DFT results

With r²SCAN+D3(BJ), we obtain for La4Se3SAt4 (Cm) a crystal density of 6.011 g cm⁻³, a mean nearest-neighbour (NN) spacing of 3.089 Å, a unit cell dimension a of 22.74 Å, a b-axis length of 4.847 Å, a cell length c of 8.408 Å and a ∠(a, c) of the conventional cell of 97.06 deg. Calculations on tetragonal AgSc2AsSe2 (I-4m2) (+3% uniaxial strain along [100], other dimensions held) with DFT-HSE06 yield a computed E_g (direct) of 2.403 eV, an E_strain of 5.866 meV/atom and a uniaxial tensile stress (negative in compression) of 2.097 GPa. With DFT-PBEsol, we obtain for orthorhombic AuCu3 (Pmmm) an electronic density of states near the Fermi level (within about 0.2 eV) of 0.293 states/eV per atom, a mean Fermi speed of 9.266 10⁵ m/s, a modulus of rigidity (Hill average) of 48.25 GPa, a Hill-averaged Young's modulus of 132.2 GPa, a Drude ħω_p (rms average over x, y and z) of 7.781 eV and a ρ_0λ averaged over transport directions of 8.415 10⁻¹⁶ Ω m². When AuCu3 (fcc, Fm-3m) is measured, the Young's modulus is 114.74 GPa (polycrystal). With DFT-r2SCAN, we obtain for trigonal Rb2LiRhBr6 (P-3m1) (+2% uniaxial strain along [11-20]) a low-frequency dielectric constant of 8. Calculations on cubic Ba2Ge (Fm-3m) with DFT-HSE06 yield a computed E_gap of 0.4 eV. With DFT-r2SCAN, we obtain for trigonal KInRuH6 (P312) a modulus of rigidity (Hill average) of 15.37 GPa, a Hill-averaged Young's modulus of 41.05 GPa, an elastic constant C11 of 108.7 GPa, an elastic constant C12 of 53.77 GPa and an elastic constant C13 of 12.06 GPa. Calculations on A15 W3Si with MS-PBEl yield an electronic density of states near the Fermi level (within about 0.4 eV) of 0.416 states/eV per atom. With DFT (LDA), we obtain for hexagonal KLuO2 (P6_3/mmc) a computed E_gap of 3.6 eV. With HLE16, we obtain for orthorhombic BaO3 (Aea2) (at 7.5 GPa) an ε_∞ (isotropic average) of 2.761 and an isotropically averaged refractive index n(λ → ∞) of 1.661. Calculations on cubic KLiGeCl6 (F-43m) with mTASK yield a computed E_g (direct) of 3.622 eV. With DFT (LDA), we obtain for AlB2-type MnB2 (P6/mmm) (+1.5% uniaxial strain along [1-100]) an electronic density of states near the Fermi level (within about 0.4 eV) of 0.306 states/eV per atom and a highest spin moment of any atom of 2.206 μ_B. Experimentally, unstrained MnB2 (P6/mmm) has an ordered moment of 2.6 μB (powder, for Mn, neutron diffraction). Calculations on tetragonal Li4Pd4Ge (I4/mmm) with DFT-r2SCAN (remark: without LO-TO splitting) yield a top zone-centre optical mode of 440 cm⁻¹. Calculations on orthorhombic ordered ZrMoAl0.75Ga0.25 (Amm2) (+2.4% biaxial strain in the (001) plane) with DFT-r2SCAN (remark: doubtful) yield an E_strain of 19.18 meV/atom. Calculations on triclinic ordered AgZnAl0.5Ga0.5Te3 (P1) with DFT-r2SCAN yield a highest Γ-point phonon frequency of the simulation cell of 324.2 cm⁻¹ and a formation energy referenced to the Cm phases of AgZnGaTe3 and AgZnAlTe3 of 0.229 meV/atom. With DFT-r2SCAN, we obtain for ScPtCuZn (F-43m) (remark: without LO-TO splitting) a top zone-centre optical mode of 255 cm⁻¹. Calculations on monoclinic Ge3S5Se (Cm) (+3% biaxial strain in the (001) plane) with rVV10 yield a lowest zone-centre optic mode frequency (negative when imaginary) of 62.01 cm⁻¹.